LaPd2Si in Pnma by r2SCAN => formation enthalpy -0.94 eV/atom
ReLaRa₂O₆ in Fm-3m, #225 by HSE06 => maximum local magnetic moment 0.90 μ_B, spontaneous magnetization 0.00 T, energy of the lowest non-ferromagnetic order relative to the ferromagnetic state -20 meV per magnetic atom
dithallium carbonate in C2/m, #12 by r2SCAN => net magnetic moment μ 0.00 Bohr magnetons per atom
K2Ta3Cl9 in C2/m by r2SCAN+rVV10 => calculated density 4.52 g cm⁻³, formation energy with respect to competing phases -38 meV atom⁻¹, cohesive energy 4.57 eV/atom
FeK₂SbSe₄ in C2/m, #12 by r2SCAN+rVV10 => formation enthalpy -0.78 eV/atom
manganous chloride in P4₂/nmc, #137 by r2SCAN+U => maximum local magnetic moment 4.34 μ_B, spontaneous magnetization 0.00 T, energy of the lowest non-ferromagnetic order relative to the ferromagnetic state -42.4 meV per magnetic atom
Ta₃UC₂N₂ in P-3m1, #164 by r2SCAN => V/N 11.7 Å^3/atom
InAlSnCl6 in P1 by r2SCAN => calculated density 2.62 g cm⁻³, formation energy with respect to competing phases 31 meV atom⁻¹, cohesive energy 3.29 eV/atom
Co2Ni3Al6 in P4/mmm by r2SCAN => V/N 12.6 Å^3/atom
delafossite copper(I) chromite by r2SCAN+U => shear elastic modulus 61 GPa, tensile modulus 163 GPa
nitrate radical in Cmme, #67 by HSE06 => calculated electronic band gap 2.89 eV
Mn₂NiRaO₆ in Cm, #8 by r2SCAN (remark: the magnetic order is undecided) => maximum local magnetic moment 2.54 μ_B, spontaneous magnetization 0.34 T, energy of the lowest non-ferromagnetic order relative to the ferromagnetic state -29 meV per magnetic atom
sodium orthogermanate in P-1, #2 by DD-r2SCANH with spin-orbit coupling => DD-r2SCANH minimum direct gap minus fundamental gap 0.09 eV
zinc metaborate in Pc, #7 by PBE => calculated density 4.15 g cm⁻³, formation energy with respect to competing phases 55 meV atom⁻¹, cohesive energy 5.82 eV/atom [measured: ZnB2O4 (phase not stated): density 4.2 g/cm³ (single crystal)]
BiCuSrF in P4/nmm, #129 by r2SCAN => formation enthalpy -1.74 eV/atom
AlNaTe₂ in Pna2₁, #33 by HSE06 => formation enthalpy -0.82 eV/atom
NaBH4 in Cmc21 by PBE => calculated density 0.98 g cm⁻³, formation energy with respect to competing phases 7 meV atom⁻¹, cohesive energy 3.06 eV/atom [measured: NaBH4 (face-centred cubic, Fm-3m): density 1.074 g/cm³]
AuCuF₅ in P-1, #2 by PBE => calculated electronic band gap 0.20 eV
LiNa₇Te in P4/nmm, #129 by PBE => net magnetic moment μ 0.00 Bohr magnetons per atom
alpha-bismuth orthoniobate by DD-r2SCANH with spin-orbit coupling => calculated electronic band gap 4.62 eV [measured: band gap 3.08 eV (powder, diffuse reflectance)]
scheelite-type potassium tetraoxotechnetate(VII) by r2SCAN+rVV10 => bulk modulus B 30 GPa
Fe₄LuAs₂ in P4₂/mnm, #136 by r2SCAN => V/N 14.8 Å^3/atom
Au₂NaKO₄ in P2/m, #10 by r2SCAN+rVV10 => bulk modulus B 68 GPa
Si₂O₂NF in P2₁, #4 by optB86b-vdW => calculated isolated monolayer bandgap 5.42 eV
Sr₈Cs₂S₉ in R-3m, #166 by r2SCAN => calculated density 3.62 g cm⁻³, formation energy with respect to competing phases 51 meV atom⁻¹, cohesive energy 4.44 eV/atom
Sn₂NaCsSe₅ in Cc, #9 by PBEsol => calculated electronic band gap 0.94 eV
BaPdCl6 in R-3m by HSE06 => calculated electronic band gap 1.73 eV
MoTl₂F₆ in I4/mmm, #139 by r2SCAN+U (remark: the magnetic order is undecided) => maximum local magnetic moment 1.09 μ_B, spontaneous magnetization 0.14 T, energy of the lowest non-ferromagnetic order relative to the ferromagnetic state 0.0 meV per magnetic atom
dibarium ferrite in P2₁, #4 by r2SCAN => formation enthalpy -2.33 eV/atom
La₂SbAsTe in P4/nmm, #129 by r2SCAN => net magnetic moment μ 0.00 Bohr magnetons per atom
Ga₂Ir₃Nb₃As in I-4m2, #119 by r2SCAN => calculated density 10.97 g cm⁻³, formation energy with respect to competing phases 33 meV atom⁻¹, cohesive energy 6.10 eV/atom, D(E_F) 0.79 per eV per atom
KNaTl2S4 in P4/mcc by r2SCAN => formation enthalpy -0.71 eV/atom